First-principles data

hybrid DFT (HSE06) run on InSbSe3 [No. 160], 2D form, thickness of 2 layers finished: theoretical smallest valence-to-conduction band gap at the same k-point = 1.084 eV [measured: bulk InSbSe3 (Pnma): band gap = 0.92 eV (optical measurement)]
DFT-PBEsol run on Ga2SSe [No. 31], (100)-oriented surface, 3.7 Å thin film finished: theoretical smallest valence-to-conduction band gap at the same k-point = 1.559 eV
DFT-PBEsol run on Ta2O5 [Pmmn], (010) surface, 19.5 Å film finished: theoretical smallest valence-to-conduction band gap at the same k-point = 1.908 eV [measured: bulk Ta2O5 (Amm2): band gap = 4.0 eV (powder, diffuse reflectance)]
DFT-PBE run on zinc-blende GaN [F-43m], (110) surface, 11.1 Å film finished: theoretical smallest valence-to-conduction band gap at the same k-point = 1.670 eV [measured: bulk GaN (zincblende, F-43m): band gap = 3.28 eV (0 K)]